DFT results

## SnHgS₂ in P-3m1
GGA-PBEsol results
unit-cell edge length a: 3.625 angstrom
lattice parameter c: 8.842 angstrom
volumetric mass density: 6.329 g/cm³
average nearest-neighbour interatomic distance: 2.827 angstrom

## Ca₂IrRhZn₄ in Amm2
r2SCAN meta-GGA results
unit-cell edge length a: 7.069 angstrom
b-axis length: 4.164 angstrom
lattice parameter c: 10.26 angstrom
volumetric mass density: 7.003 g/cm³
average nearest-neighbour interatomic distance: 2.633 angstrom

## CaInSn in P63/mmc
r2SCAN meta-GGA results
unit-cell edge length a: 5.171 angstrom
lattice parameter c: 6.983 angstrom
volumetric mass density: 5.619 g/cm³
average nearest-neighbour interatomic distance: 3.143 angstrom
minimum distance from Sn to its nearest neighbors: 2.986 angstrom
longest Sn–X distance (X = first-shell neighbor): 3.491 angstrom

## Cr₄NiGaC₂ in P-6m2, +0.75% [11-20] uniaxial strain
r2SCAN meta-GGA results
unit-cell edge length a: 2.827 angstrom
lattice parameter c: 12.21 angstrom
volumetric mass density: 7.050 g/cm³
average nearest-neighbour interatomic distance: 2.101 angstrom
minimum distance from Ni to its nearest neighbors: 2.530 angstrom
longest Ni–X distance (X = first-shell neighbor): 2.846 angstrom

## A15 Nb3Sn in Pm-3n
r2SCAN meta-GGA results
unit-cell edge length a: 5.303 angstrom
volumetric mass density: 8.853 g/cm³
average nearest-neighbour interatomic distance: 2.730 angstrom
minimum distance from Nb to its nearest neighbors: 2.651 angstrom
longest Nb–X distance (X = first-shell neighbor): 3.247 angstrom
experimental value: a = 5.289 Å, density = 8.95 g/cm³ (Cr3Si type)

## AgPbSeF in P4/nmm
GGA-PBEsol results
unit-cell edge length a: 4.083 angstrom
lattice parameter c: 9.358 angstrom
volumetric mass density: 8.791 g/cm³
average nearest-neighbour interatomic distance: 2.640 angstrom

## CaPtP in Pmc2₁
r2SCAN meta-GGA results
unit-cell edge length a: 4.354 angstrom
b-axis length: 8.324 angstrom
lattice parameter c: 6.532 angstrom
volumetric mass density: 7.467 g/cm³
average nearest-neighbour interatomic distance: 2.544 angstrom

## IrIn₂ in Fddd, -2.25% [100] uniaxial strain
r2SCAN meta-GGA results
unit-cell edge length a: 5.239 angstrom
b-axis length: 9.986 angstrom
lattice parameter c: 18.19 angstrom
volumetric mass density: 11.78 g/cm³
average nearest-neighbour interatomic distance: 2.718 angstrom
minimum distance from In to its nearest neighbors: 2.703 angstrom